Calculations on K₂MgSnTe₄ (I4̄2m) with r2SCAN+rVV10 yield a formation energy of -0.91 eV per atom.

With DFT (r2SCAN), we obtain for Na₂MgSiO₄ (Pc) a formation energy of -2.67 eV per atom.

With r2SCAN+rVV10, we obtain for K2NiF4-type Ba₂ZrO₄ a formation energy of -3.45 eV per atom.

With DFT (r2SCAN), we obtain for Fe5Ge (P-3m1) a formation energy of -0.05 eV per atom.

With r2SCAN+rVV10, we obtain for Au₂S₃ (digold trisulfide) (C2) a formation energy of 0.16 eV per atom.

Calculations on LaOsO₃ (Pnma) with DFT (r2SCAN) yield a formation energy of -2.18 eV per atom.

With r2SCAN+rVV10, we obtain for Cu₃SiTe₄ (I4̄2m) a formation energy of -0.12 eV per atom.

Calculations on LuRhO₃ perovskite with hybrid DFT (HSE06) yield a formation energy of -2.32 eV per atom. In experiments on it, the formation enthalpy is -1180 kJ/mol, or -2.45 eV per atom (at 298 K, by a solid-electrolyte electrochemical cell).

With DFT (r2SCAN), we obtain for BaMo₂O₄(AsO₄)₂ (P2₁/c) a formation energy of -1.99 eV per atom.

With HSE06+D3, we obtain for β-gallium monosulfide (P6₃/mmc) a formation energy of -0.77 eV per atom. Experimentally, GaS (P63/mmc) has a formation enthalpy of -194.1 kJ/mol, or -1.006 eV/atom (298 K).

Calculations on Mg₃Ag₆Zn (P2₁/m) with DFT (r2SCAN) yield a formation energy of -0.14 eV per atom.

Calculations on EuCuTeF (P4/nmm) with DFT (r2SCAN) yield a formation energy of -2.06 eV per atom.

With DFT (r2SCAN), we obtain for KAuO₂ (potassium aurate(III)) (Pmmm) a formation energy of -0.91 eV per atom.

Calculations on Ca₃Mo₂O₇ (Cc) with r2SCAN+U+rVV10 yield a formation energy of -2.75 eV per atom.

With DFT (r2SCAN), we obtain for Co5Al4Ge (R-3m) a formation energy of -0.44 eV per atom.

Calculations on BaZr(BO3)2 (R-3c) with DFT (r2SCAN) yield a formation energy of -3.18 eV per atom.

With DFT (r2SCAN), we obtain for D019 MgCd₃ a formation energy of -0.06 eV per atom. In experiments on it, the formation enthalpy is -20.8 kJ/mol for MgCd3 (298 K).

Calculations on Mg₃In₂S₆ (R3) with DFT (PBEsol) yield a formation energy of -1.01 eV per atom.

Calculations on PbZrO₄ (P2₁) with DFT (r2SCAN) yield a formation energy of -2.32 eV per atom.

Calculations on Th₄Ge₃S (R3̄m) with r2SCAN+rVV10 yield a formation energy of -1.21 eV per atom.

Calculations on Cu₂Fe₂Ge₄O₁₃ (P2₁/m) with r2SCAN+U yield a formation energy of -1.63 eV per atom.

Calculations on Hf₆CN₅ (C2/m) with DFT (r2SCAN) yield a formation energy of -1.79 eV per atom.

With DFT (r2SCAN), we obtain for wurtzite AlN (P63mc) a formation energy of -1.63 eV per atom. Experimentally, it has a formation enthalpy of -318 kJ/mol (298.15 K).

With DFT (r2SCAN), we obtain for Fe₆RhGe (P4/mmm) a formation energy of -0.06 eV per atom.

With hybrid DFT (HSE06), we obtain for Ag₃TaS₄ (P4̄3m) a formation energy of -0.61 eV per atom.

Calculations on wolframite nickel(II) tungstate with DFT (r2SCAN) yield a formation energy of -1.99 eV per atom. In experiments on it, the formation enthalpy is -1128.4 kJ/mol, or -1.9492 eV/atom (298 K).

Calculations on Cu₃ZnV₄O₁₄ (P1) with r2SCAN+U yield a formation energy of -1.88 eV per atom.

With DFT (r2SCAN), we obtain for Ta2Co3Ge (P63/mmc) a formation energy of -0.23 eV per atom.

With r2SCAN+rVV10, we obtain for BaCaCl4 (I41/a) a formation energy of -2.87 eV per atom.

With DFT (r2SCAN), we obtain for Y₃Pd₂Si₃ (Cmcm) a formation energy of -1.01 eV per atom.

Calculations on La₆TcO₁₂ (R3̄) with DFT (r2SCAN) yield a formation energy of -3.28 eV per atom.

With r2SCAN+rVV10, we obtain for CuMg₂InSe₄ (Pmn2₁) (no spin) a formation energy of -0.97 eV per atom.